Task: estimate the r²SCAN result for SrGaAlSe4 [P4/nbm].
Answer: theoretical band gap 2.29 eV

Experiment gives unstrained PdCoO2 (R-3m) a band gap of 0 eV (a metal, no gap).
Task: estimate the v2-sregTM result for delafossite PdCoO2 [R-3m] (+1.2% [11-20]/[1-100] shear strain).
Answer: theoretical band gap 0.00 eV

Task: estimate the r²SCAN+SOC result for TaMo4N5 [Amm2].
Answer: theoretical band gap 0.00 eV

Task: estimate the HSE06 result for B4NAs3 [Amm2].
Answer: theoretical band gap 0.34 eV

Q: What does r²SCAN give for NiMgGe [P4/nmm]?
A: The theoretical band gap is 0.00 eV.

Task: estimate the LDA result for Cu2CdSiSe2Te2 [C2].
Answer: theoretical band gap 0.21 eV

Q: What does AM05 give for CsRb2At3 [P-3m1] (biaxially strained by -0.5% in the (0001) plane)?
A: The theoretical band gap is 3.11 eV.

Q: What does rMGGAC give for InAl2GaTeSe3 [Cm]?
A: The theoretical band gap is 1.76 eV.